Computed values

- ordered In0.5Al0.5N in P3m1, trigonal: LDA calculated lowest direct band-gap energy E_dir 0.656 eV; vs observed: In0.5Al0.5N (alloy, wurtzite, P63mc): optical gap 2.56 eV (film, sputtered on sapphire, degenerate n-type 10^20-10^21 cm-3, Burstein-Moss shifted)
- ordered InSe0.75S0.25 in P3m1, trigonal: r2SCAN+D3(BJ) Voigt–Reuss–Hill shear modulus 16.25 GPa, E_Hill 41.05 GPa, stiffness matrix element C11 74.33 GPa, stiffness matrix element C12 25.69 GPa, stiffness matrix element C13 12.51 GPa
- ordered Sn0.5Ge0.5O in P4/nmm, tetragonal: HSE06@PBE calculated lowest direct band-gap energy E_dir 2.675 eV
- orthorhombic perovskite barium plumbate, -1.5% strain applied along the [100] axis: LDA mean atomic volume 15.3 Å³ per atom; vs observed: unstrained BaPbO3 (Imma): volume 15.44 Å³/atom (diffraction)
- ferroelectric sodium nitrite, -1% strain applied along the [010] axis: PBEsol+D3 conduction-band effective mass 2.76 m0
- BaZr3O6 in P4/mmm, tetragonal: SevenNet-0 (machine-learned potential) mean atomic volume 14.6 Å³ per atom
- zirconium orthogermanate in I-4m2, tetragonal, (110) biaxial strain, ε = +1.5%: PBEsol mean atomic volume 12.6 Å³ per atom; vs observed: unstrained ZrGeO4 (I41/a): volume 10.41 Å³/atom (diffraction)
- Pr3NiGe2 in Pnma: PBE formation energy per atom -0.71 eV atom⁻¹
- Ti3Pd3GeSi2 in P-62m, hexagonal, (0001) biaxial strain, ε = -3.6%: PET-OMat-S (machine-learned potential) total energy per atom referenced to zero strain 27.59 meV atom⁻¹, average of the two in-plane principal stresses (tension taken as positive) -8.948 GPa
- 4H-copper in P63/mmc, hexagonal: PBEsol mean atomic volume 11.3 Å³ per atom; vs observed: Cu (Fm-3m): volume 11.83 Å³/atom (diffraction)
- dyscrasite (Ag3Sb) in Pmm2, orthorhombic, (001) biaxial strain, ε = +1%: SCAN DOS near EF (about ±0.2 eV) 0.272 states/eV per atom
- indium(III) antimonide, at 4 gigapascals: r²SCAN (remark: without LO-TO splitting) ω_max(Γ) 193 1/cm; vs observed: InSb (zinc blende, F-43m) at ambient pressure: highest zone-centre phonon 180 cm⁻¹ (Raman spectroscopy)